Computed values

Hf2 Sn1 V1 (space group #123) by SevenNet-l3i5 (machine-learned potential) (remark: doubtful: it relaxed to a cell whose proportions differ from the given one's by over 8%) → bulk modulus 102 GPa
C18H10Cl2O2Se2 (space group #14) by r2SCAN+D3(BJ) (remark: doubtful) → hole mass (harmonic mean over directions) 1.904 m_e
Al1 Bi3 Cd3 Ga2 Te3 (space group #8), Cm-type order, 67% pairs of dissimilar atoms by PET-MAD-S 1.6 (machine-learned potential) → volume 33.7 Å³ per atom
alpha-alane (aluminium hydride), pressure: 10 GPa by DFT (PBEsol) → volume 6.7 Å³ per atom [observed: AlH3 (Pnnm) at ambient pressure: volume 9.52 Å³/atom (293 K, diffraction)]
Fe1 Hg1 O1 (space group #12), spin-restricted by vdW-DF-C09 (remark: doubtful: it includes the strain energy of another functional's geometry) → energy relative to the ferromagnetic start 310.5 meV per Fe atom
Ge2 Ni1 Pd1 Pt2 (space group #156), -1.5% strain applied along the [1-100] axis by DFT (PBEsol) → density of states within about 0.2 eV of the Fermi level 0.389 states/eV per atom, energy relative to the unstrained cell 1.472 meV/atom, uniaxial stress, positive in tension -2.127 GPa
Sr2Pd2Ag (space group C2/c) by r2SCAN meta-GGA (remark: without LO-TO splitting) → highest zone-center phonon frequency 162 cm⁻¹
MoPtAu (space group Cmmm), on the lattice of MoPdPt by HSE06 hybrid DFT → elastic Debye temperature 342.4 K
Ta2Mn3Al (space group Cmmm) by PET-OMat-S (machine-learned potential) → lowest optical phonon at the zone centre (negative if imaginary) 104.4 cm⁻¹
As2 Ba5 O1 Te1 (space group #123) by DFT (PBEsol) → calculated smallest direct gap 0.454 eV
Ga2Al5Sb7 (space group R3m) by r2SCAN meta-GGA → volume 29.4 Å³ per atom
Ge3 Hf4 Ru8 Sn1 (space group #221) by r2SCAN meta-GGA → volume 15.3 Å³ per atom
Ag5 Sc1 (space group #12), (010)-plane biaxial strain: +1% by r2SCAN meta-GGA → volume 18.0 Å³ per atom
Al5 Co1 Ir4 (space group #123), (001)-plane biaxial strain: +2.4% by r2SCAN meta-GGA (remark: doubtful: two programs disagree under PBEsol) → energy relative to the unstrained cell 19.85 meV/atom
Zr3Pd4In2 (space group P-3m1) by DFT (PBEsol) → density of states within about 0.2 eV of the Fermi level 0.543 states/eV per atom
Cu2 La2 O5 (space group #55), (100)-plane biaxial strain: +0.8% by DFT (PBEsol) → density of states within about 0.4 eV of the Fermi level 0.245 states/eV per atom, energy relative to the unstrained cell 0.898 meV/atom, mean in-plane stress, positive in tension 1.531 GPa